First-principles data

Q: What does vdW-DF2 give for Ru₇Rh [P6̄m2]?
A: The DOS within ~0.2 eV of EF is 1.017 states/eV per atom.

Q: What does r²SCAN give for YNiGe₂ [Amm2]?
A: The theoretical E_gap is 0.0 eV.

Q: What does r²SCAN give for Nb2NiAl3 [P63/mmc]?
A: The volume per atom is 15 Å³/atom.

Q: What does r2SCAN+SOC give for LaY2NC2 [P-3m1] (+2% biaxial strain in the (0001) plane)?
A: The volume per atom is 18 Å³/atom.

Q: What does LDA give for HgAl₂ [Fm3̄m] (in the AuAl₂ lattice)?
A: The theoretical E_gap is 0.0 eV.

As measured, unstrained Mg3V2O8 (Cmce) has an optical gap of 3.85 eV (fundamental absorption boundary, optical absorption).
Q: What does HSE give for Mg₃V₂O₈ [Cmce] (uniaxially strained by +3.6% along [001])?
A: The theoretical E_gap is 4.9 eV.

Task: estimate the GGA-PBEsol result for AlGeTe₂ [R3̄m].
Answer: E_f -0.2 eV/atom

Q: What does optB88-vdW give for Nb9Fe2Ru [C2/m] (+2% biaxial strain in the (001) plane)?
A: The theoretical E_gap is 0.0 eV.

Q: What does PET-MAD-S 1.6 (machine-learned potential) give for SrPtGe₃ [I4mm]?
A: The frequency of the lowest Γ-point optical mode (negative values denote imaginary frequencies) is 84.47 cm⁻¹.

Task: estimate the HSE result for Ti₂ZnSn [P4/mmm].
Answer: frequency of the lowest Γ-point optical mode (negative values denote imaginary frequencies) 101.2 cm⁻¹

Task: estimate the HSE06+D3(BJ) result for VPt₂S₆ [C2/m] (in the SnPt₂S₆ lattice).
Answer: net magnetic moment μ 0.1 Bohr magnetons per atom

Q: What does r²SCAN give for Nb4WMo3 [P4/mmm]?
A: The cell length a is 3.218 Å, the c is 12.92 Å, the theoretical density is 10.47 g/cm^3 and the mean nearest-neighbour distance is 2.788 Å.

Q: What does LDA give for PtAg3 [Pm-3m] (remark: doubtful)?
A: The DOS within ~0.2 eV of EF is 0.301 states/eV per atom.

Task: estimate the GGA-PBEsol result for Ca₂MgTe₂S [Immm].
Answer: E_f -1.5 eV/atom

Q: What does PET-MAD-S 1.6 (machine-learned potential) give for LiMgPtSb [F4̄3m]?
A: The volume per atom is 17 Å³/atom.

Task: estimate the GGA-PBEsol result for Rb₂LiIrI₆ [P3̄m1].
Answer: mh* (harmonic average over directions) 1.850 m₀, VRH shear modulus G 3.05 GPa, E_Hill 8.25 GPa, elastic stiffness c11 22.59 GPa, elastic stiffness c12 7.62 GPa and elastic stiffness c13 2.55 GPa

Task: estimate the MACE-MPA-0 (machine-learned potential) result for LiC₂O₂ [C2/m] (remark: without LO-TO splitting).
Answer: highest Γ-point phonon frequency 1728 cm⁻¹

Task: estimate the vdW-DF3-opt1 result for HfSeH₂ [R3m] (-0.75% (0001) biaxial strain).
Answer: frequency of the lowest Γ-point optical mode (negative values denote imaginary frequencies) 171.5 cm⁻¹

Q: What does GGA-PBEsol give for GaAl4As5 [I-4m2]?
A: The E_f is -0.4 eV/atom.

Experiment gives ZnS (8-layer polytype, P63mc) at ambient pressure a volume of 19.71 Å³/atom (diffraction).
Task: estimate the r2SCAN+D4 result for 8H-ZnS (under 12 GPa).
Answer: volume per atom 17 Å³/atom

Task: estimate the r²SCAN result for Sr₂Ag₂MgO₂Se₂ [I4/mmm].
Answer: volume per atom 18 Å³/atom

Task: estimate the GGA-PBEsol result for MnCoRhSn [Pmmm].
Answer: theoretical E_gap 0.0 eV

Task: estimate the r²SCAN result for GaAlPSb [P3m1].
Answer: effective mass of electrons 0.21 m₀

Task: estimate the HSE result for SnSi3Ge4 [P3m1] (at 1.5 GPa) (remark: without LO-TO splitting).
Answer: highest Γ-point phonon frequency 476 cm⁻¹

Q: What does GGA-PBEsol give for AgPN₂ [I4̄2d] (under 12 GPa)?
A: The volume per atom is 10 Å³/atom.

Task: estimate the WC result for Sc₂RuFe [P4/mmm].
Answer: DOS within ~0.2 eV of EF 1.174 states/eV per atom, spin polarization around the Fermi energy -52.84 % and highest spin moment of any atom 1.464 μB

Task: estimate the HSE result for Lu2S [P63mc].
Answer: volume per atom 24 Å³/atom

Q: What does GGA-PBEsol give for Na₂GeN₂ [I4/mmm] (+0.75% (100) biaxial strain)?
A: The volume per atom is 16 Å³/atom.

Q: What does HISS give for Rh₂In₃ [P3̄m1] (uniaxially strained by -1.6% along [0001])?
A: The DOS within ~0.2 eV of EF is 0.501 states/eV per atom, the total energy per atom referenced to zero strain is 3.004 meV atom⁻¹ and the longitudinal stress in uniaxial tension (+) or compression (−) is -3.033 GPa.

Task: estimate the GGA-PBEsol result for AgCu₂PS₄ [Pmn2₁] (uniaxial ε_[010] = +2.4%, ε⊥ = 0).
Answer: theoretical minimum direct band gap 1.108 eV

Q: What does HSE give for LuMoO₄Br [P1̄] (uniaxially strained by +0.8% along [001]) (remark: without LO-TO splitting)?
A: The highest Γ-point phonon frequency is 989 cm⁻¹.

Q: What does GGA-PBEsol give for LuScHf₂Ge₈ [Cm]?
A: The bulk modulus B0 is 103 GPa.